First-principles data

Crystal & Space group & Case & experiment & Method & Remark & Result \\
\hline
MnS & P6$_3$/mmc, hexagonal & -0.8% [11-20] uniaxial strain & unstrained MnS (cubic): density 3.99 g/cm³ (298 K) & DFT-PBE & - & lattice constant c 5.932 Å; density 4.518 g/cm³; mean distance to the nearest neighbour 2.516 Å; shortest distance from S to its first shell of neighbours 2.516 Å; longest distance from S to its first shell of neighbours 2.527 Å \\
HgZnSTe & R3m, rhombohedral & +0.5% [11-20] uniaxial strain & - & DFT-PBE & - & lattice constant c 42.84 Å; density 6.290 g/cm³; mean distance to the nearest neighbour 2.568 Å; shortest distance from Te to its first shell of neighbours 2.666 Å; longest distance from Te to its first shell of neighbours 2.808 Å; mean transverse strain -0.188 % \\
In$_2$NAs & P3m1, trigonal & -1.5% equibiaxial strain in (10-10) & - & DFT-PBEsol & - & lattice constant c 6.479 Å; density 6.308 g/cm³; mean distance to the nearest neighbour 2.276 Å; shortest distance from As to its first shell of neighbours 2.526 Å; longest distance from As to its first shell of neighbours 2.625 Å; strain normal to the (10-10) plane 1.628 % \\
ordered In$_{0.5}$Ga$_{0.5}$As & P3m1, trigonal & -3% equibiaxial strain in (10-10) & - & DFT-PBE & - & lattice constant c 6.738 Å; density 5.414 g/cm³; mean distance to the nearest neighbour 2.501 Å; shortest distance from In to its first shell of neighbours 2.594 Å; longest distance from In to its first shell of neighbours 2.626 Å; strain normal to the (10-10) plane 2.148 % \\
ordered ZnS$_{0.6}$Te$_{0.4}$ & R3m, rhombohedral & -1% [11-20] uniaxial strain & - & DFT-PBEsol & - & lattice constant c 49.05 Å; density 5.026 g/cm³; mean distance to the nearest neighbour 2.391 Å; shortest distance from Zn to its first shell of neighbours 2.299 Å; longest distance from Zn to its first shell of neighbours 2.622 Å; mean transverse strain 0.285 % \\
CdI2-type NiTe$_2$ & - & +1.5% equibiaxial strain in (10-10) & unstrained NiTe2 (CdI2 type, P-3m1): density 7.52 g/cm³ (X-ray density, second preparation, X-ray powder diffraction); unstrained NiTe2 (melonite, cadmium iodide type, P-3m1): a = 3.869, c = 5.308 Å & PBE+D3(BJ) & - & lattice constant c 5.198 Å; density 7.835 g/cm³; mean distance to the nearest neighbour 2.575 Å; shortest distance from Te to its first shell of neighbours 2.575 Å; longest distance from Te to its first shell of neighbours 2.586 Å; strain normal to the (10-10) plane -1.077 % \\
Al$_4$TeSe$_2$S & P3m1, trigonal & - & - & PBE+D3(BJ) & doubtful & lattice constant c 16.31 Å \\
Hf$_2$CrN$_3$ & P-3m1, trigonal & +3% equibiaxial strain in (0001) & - & DFT-PBE & doubtful & lattice constant c 7.235 Å; shortest distance from Hf to its first shell of neighbours 2.235 Å \\
defect chalcopyrite CdGa2S4 & I-4 & -3% uniaxial strain along [100] & unstrained CdGa2S4 (I-4): a = 5.576, c = 10.074 Å (diffraction); unstrained CdGa2S4 (tetragonal chalcopyrite type, I-4): density 3.97 g/cm³ (directly measured) & DFT-PBEsol & - & lattice constant c 10.42 Å; density 4.073 g/cm³; mean distance to the nearest neighbour 2.332 Å; shortest distance from Cd to its first shell of neighbours 2.504 Å; longest distance from Cd to its first shell of neighbours 2.512 Å; mean transverse strain 1.044 % \\
CoIr & R-3m, rhombohedral & - & - & DFT-PBEsol & not the ground state; doubtful & lattice constant c 12.41 Å \\
ZrSi2N4 & R3m & +1.2% biaxial strain in the (0001) plane & - & DFT-PBEsol & doubtful & lattice constant c 15.07 Å; shortest distance from N to its first shell of neighbours 1.723 Å; strain normal to the (0001) plane -1.788 % \\
Be$_3$B$_2$O$_6$ & P4$_2$/mnm, tetragonal & -3% [100] uniaxial strain & - & DFT-PBEsol & - & lattice constant c 8.078 Å; density 3.198 g/cm³; mean distance to the nearest neighbour 1.526 Å; shortest distance from O to its first shell of neighbours 1.454 Å; longest distance from O to its first shell of neighbours 1.479 Å; mean transverse strain 0.946 % \\
LaPd$_2$Ge$_2$ & I4/mmm, tetragonal & +3% [100] uniaxial strain & unstrained LaPd2Ge2 (CeAl2Ga2 type, I4/mmm): a = 4.338, c = 10.063 Å & DFT (r2SCAN) & - & lattice constant c 9.984 Å; density 8.374 g/cm³; mean distance to the nearest neighbour 2.675 Å; shortest distance from La to its first shell of neighbours 3.295 Å; longest distance from La to its first shell of neighbours 3.388 Å; mean transverse strain -0.848 % \\
tetragonal PbTiO$_3$ & P4mm, tetragonal & - & a = 3.899, c = 4.153 Å (tetragonal perovskite) & DFT-PBEsol & doubtful & lattice constant c 4.259 Å; shortest distance from Ti to its first shell of neighbours 1.763 Å \\
alpha-YbH$_2$ & - & +2% [100] uniaxial strain & YbH2 (Pnma): a = 5.871, b = 3.561, c = 6.763 Å (diffraction, on the paper's own axes); unstrained YbH2 (orthorhombic, Pnma): density 8.09 g/cm³ & DFT-PBEsol & - & lattice constant c 6.541 Å; density 8.943 g/cm³; mean distance to the nearest neighbour 2.236 Å; shortest distance from Yb to its first shell of neighbours 2.174 Å; longest distance from Yb to its first shell of neighbours 2.500 Å; mean transverse strain -0.362 % \\
Hf$_4$TaC$_5$ & R-3m, rhombohedral & +1% equibiaxial strain in (10-10) & - & DFT-PBEsol & - & lattice constant c 40.01 Å; density 13.10 g/cm³; mean distance to the nearest neighbour 2.273 Å; shortest distance from Hf to its first shell of neighbours 2.281 Å; longest distance from Hf to its first shell of neighbours 2.329 Å; strain normal to the (10-10) plane -0.498 % \\
NaLiNb$_2$O$_6$ & R3, rhombohedral & +3% equibiaxial strain in (11-20) & - & DFT-PBEsol & - & lattice constant c 15.26 Å; density 4.177 g/cm³; mean distance to the nearest neighbour 1.961 Å; shortest distance from Li to its first shell of neighbours 2.149 Å; longest distance from Li to its first shell of neighbours 2.572 Å; strain normal to the (11-20) plane -1.788 % \\
NaLiBa$_2$As$_2$ & P-62m, hexagonal & +3% equibiaxial strain in (10-10) & - & DFT-PBE & - & lattice constant c 9.767 Å; density 4.124 g/cm³; mean distance to the nearest neighbour 3.087 Å; shortest distance from Na to its first shell of neighbours 3.042 Å; longest distance from Na to its first shell of neighbours 3.878 Å; strain normal to the (10-10) plane -2.462 % \\
hexagonal WSi2 & P6222 & +2.25% biaxial strain in the (10-10) plane & unstrained WSi2 (CrSi2 type (C40), P6222): density 10.12 g/cm³ (X-ray density); unstrained WSi2 (CrSi2 type, hexagonal, P6222): a = 4.614, c = 6.414 Å (300 K) & DFT (r2SCAN) & - & lattice constant c 6.760 Å; density 9.611 g/cm³; mean distance to the nearest neighbour 2.598 Å; shortest distance from W to its first shell of neighbours 2.607 Å; longest distance from W to its first shell of neighbours 2.708 Å; strain normal to the (10-10) plane -1.000 % \\
AuBr & P42/ncm & +1% uniaxial strain along [100] & unstrained AuBr (P42/ncm): a = 4.296, c = 12.146 Å (diffraction); unstrained AuBr (phase not stated): density 7.9 g/cm³ & PBE+D3(BJ) & - & lattice constant c 12.30 Å; density 8.409 g/cm³; mean distance to the nearest neighbour 2.483 Å; shortest distance from Br to its first shell of neighbours 2.483 Å; longest distance from Br to its first shell of neighbours 2.483 Å; mean transverse strain -0.404 % \\
AlB$_3$N$_2$P$_2$ & P-6m2, hexagonal & - & - & rev-vdW-DF2 & doubtful & lattice constant c 13.38 Å \\
ordered Ge$_{0.25}$Si$_{0.75}$O$_2$ & P-4, tetragonal & +3% [100] uniaxial strain & - & DFT-PBEsol & - & lattice constant c 7.357 Å; density 2.494 g/cm³; mean distance to the nearest neighbour 1.635 Å; shortest distance from Ge to its first shell of neighbours 1.734 Å; longest distance from Ge to its first shell of neighbours 1.736 Å; mean transverse strain 0.161 % \\
Mg$_2$TiSiO$_6$ & R3, rhombohedral & +0.8% equibiaxial strain in (10-10) & - & DFT (r2SCAN) & - & lattice constant c 13.66 Å; density 3.833 g/cm³; mean distance to the nearest neighbour 1.858 Å; shortest distance from Mg to its first shell of neighbours 2.021 Å; longest distance from Mg to its first shell of neighbours 2.179 Å; strain normal to the (10-10) plane -0.499 % \\
SiO$_2$ & I-4m2, tetragonal & +0.75% equibiaxial strain in (100) & unstrained SiO2 (amorphous): density 2.27 g/cm³ (300 K) & DFT-PBEsol & - & lattice constant c 12.27 Å; density 1.558 g/cm³; mean distance to the nearest neighbour 1.625 Å; shortest distance from Si to its first shell of neighbours 1.618 Å; longest distance from Si to its first shell of neighbours 1.636 Å; strain normal to the (100) plane -0.595 % \\
LiBeAs & P4/nmm, tetragonal & +2% [100] uniaxial strain & unstrained LiBeAs (ZrSiS type, P4/nmm): a = 3.749, c = 6.219 Å (single crystal, X-ray diffraction), density 3.41 g/cm³ (single crystal) & DFT (LDA) & - & lattice constant c 6.042 Å; density 3.613 g/cm³; mean distance to the nearest neighbour 2.391 Å; shortest distance from As to its first shell of neighbours 2.292 Å; longest distance from As to its first shell of neighbours 2.322 Å; mean transverse strain -0.223 % \\
AgCuAl$_2$ & P-6m2, hexagonal & +1% equibiaxial strain in (10-10) & - & DFT-PBEsol & - & lattice constant c 8.472 Å; density 6.269 g/cm³; mean distance to the nearest neighbour 2.619 Å; shortest distance from Al to its first shell of neighbours 2.562 Å; longest distance from Al to its first shell of neighbours 2.878 Å; strain normal to the (10-10) plane -0.809 % \\
CuAu-ordered CuInS$_2$ & - & -1% [100] uniaxial strain & unstrained CuInS2 (chalcopyrite, I-42d): density 4.75 g/cm³; unstrained CuInS2 (P-4m2): a = 3.932, c = 5.498 Å (single crystal, single-crystal X-ray diffraction) & DFT-PBEsol & - & lattice constant c 5.489 Å; density 4.859 g/cm³; mean distance to the nearest neighbour 2.332 Å; shortest distance from Cu to its first shell of neighbours 2.282 Å; longest distance from Cu to its first shell of neighbours 2.285 Å; mean transverse strain 0.332 % \\
MoP & P6$_3$/mmc, hexagonal & +3% equibiaxial strain in (10-10) & unstrained MoP (P-6m2): density 7.34 g/cm³ & DFT-PBEsol & - & lattice constant c 13.12 Å; density 7.191 g/cm³; mean distance to the nearest neighbour 2.456 Å; shortest distance from Mo to its first shell of neighbours 2.451 Å; longest distance from Mo to its first shell of neighbours 2.493 Å; strain normal to the (10-10) plane -2.382 % \\
C14 NbMn$_2$ & - & -0.5% [11-20] uniaxial strain & unstrained NbMn2 (MgZn2 type (C14), P63/mmc): a = 4.87, c = 7.96 Å & DFT-PBE & - & lattice constant c 7.904 Å; density 8.536 g/cm³; mean distance to the nearest neighbour 2.506 Å; shortest distance from Mn to its first shell of neighbours 2.322 Å; longest distance from Mn to its first shell of neighbours 2.472 Å; mean transverse strain 0.194 % \\
MnFe & P4/mmm, tetragonal & -1.5% equibiaxial strain in (100) & - & DFT-PBEsol & doubtful & lattice constant c 3.378 Å; density 9.318 g/cm³; mean distance to the nearest neighbour 2.388 Å; shortest distance from Mn to its first shell of neighbours 2.388 Å; longest distance from Mn to its first shell of neighbours 2.447 Å; strain normal to the (100) plane 0.929 % \\
CoNiSi4 & R-3m & +1% biaxial strain in the (10-10) plane & - & DFT-PBEsol & - & lattice constant c 18.67 Å; density 4.975 g/cm³; mean distance to the nearest neighbour 2.298 Å; shortest distance from Co to its first shell of neighbours 2.290 Å; longest distance from Co to its first shell of neighbours 2.308 Å; strain normal to the (10-10) plane -0.843 % \\
ordered W$_{0.5}$Mo$_{0.5}$N & P-3m1, trigonal & +0.8% equibiaxial strain in (10-10) & - & DFT-PBE & - & lattice constant c 5.798 Å; density 12.44 g/cm³; mean distance to the nearest neighbour 2.193 Å; shortest distance from Mo to its first shell of neighbours 2.200 Å; longest distance from Mo to its first shell of neighbours 2.205 Å; strain normal to the (10-10) plane -0.546 % \\